First-principles data

CsSb (P2₁/c) by PET-OMAD-S (machine-learned potential) → volume 45.3 Å³/atom [lab value: CsSb (P212121): volume 46.16 Å³/atom (diffraction)]